With HSE06, we obtain for S substituting for As in In4P2AsSb in I-42m (1 in 4) a calculated max. energy gap near E$_F$ of 0.498 eV and a calculated highest occupied to lowest unoccupied eigenvalue gap of 0.000 eV.

With AK13, we obtain for the neutral O$_\text{i}$ defect in Ga$_3$AlP$_2$As$_2$ in #38 (32-atom host supercell) a calculated max. energy gap near E$_F$ of 2.179 eV and a calculated highest occupied to lowest unoccupied eigenvalue gap of 2.179 eV.

With HSE06, we obtain for the neutral V$_\text{N}$ defect (site 4 of 4) in Y$_3$Sc$_5$N$_8$ in #10 (32-atom host supercell) a calculated max. energy gap near E$_F$ of 0.702 eV and a calculated highest occupied to lowest unoccupied eigenvalue gap of 0.000 eV.

Calculations on the neutral V$_\text{O}$ defect (site 3 of 3) in LaCuO$_3$ in #14 (40-atom host supercell) with HSE06 (remark: doubtful) yield a calculated max. energy gap near E$_F$ of 1.477 eV.

With HISS, we obtain for the Ge$_\text{Nb}$ defect in wolframite-type ScNbO$_4$ (1 in every 8 substituted) a calculated max. energy gap near E$_F$ of 4.176 eV, a calculated highest occupied to lowest unoccupied eigenvalue gap of 0.665 eV, a total magnetic moment per cell of 1 μ_B and a largest local spin magnetic moment μ$_{spin}$ of 0.422 μ_B. Experimentally, undoped ScNbO4 (monoclinic wolframite-type, P2/c) has a band gap of 4.8 eV (powder, UV-vis diffuse reflectance).

With PBEsol, we obtain for Cs$_2$LiMnH$_6$ in #164 a calculated max. energy gap near E$_F$ of 1.047 eV and a calculated highest occupied to lowest unoccupied eigenvalue gap of 0.173 eV.

Calculations on Hg substituting for Zn in Mg3ZnO4 in Imm2 (1 in 8) with DD-r2SCANH yield a calculated max. energy gap near E$_F$ of 5.136 eV and a calculated highest occupied to lowest unoccupied eigenvalue gap of 5.136 eV.

With rev-vdW-DF2, we obtain for Ba substituting for Ca (site 2 of 3) in SrCa3Hf4O12 in Pm (1 in 6) a calculated max. energy gap near E$_F$ of 4.453 eV and a calculated highest occupied to lowest unoccupied eigenvalue gap of 4.453 eV.

Calculations on Na$_2$MnNiO$_4$ in #10 with HSE06 yield a calculated max. energy gap near E$_F$ of 1.673 eV, a calculated highest occupied to lowest unoccupied eigenvalue gap of 1.673 eV and a largest local spin magnetic moment μ$_{spin}$ of 3.031 μ_B.

Calculations on a neutral Na interstitial in Na3LaCl6 in R-3 (30-atom cell) with HSE06 yield a calculated max. energy gap near E$_F$ of 5.785 eV, a calculated highest occupied to lowest unoccupied eigenvalue gap of 0.000 eV, a total magnetic moment per cell of 1 μ_B and a largest local spin magnetic moment μ$_{spin}$ of 0.279 μ_B.

With vdW-DF-cx, we obtain for hexagonal YH$_3$O$_3$ in #176 a calculated max. energy gap near E$_F$ of 3.858 eV and a calculated highest occupied to lowest unoccupied eigenvalue gap of 3.858 eV.

With r2SCAN0, we obtain for the S$_\text{Te}$ defect (next to 4 Hg) in CdHgSeTe in #115 (1 in every 8 substituted) a calculated max. energy gap near E$_F$ of 1.355 eV and a calculated highest occupied to lowest unoccupied eigenvalue gap of 1.355 eV.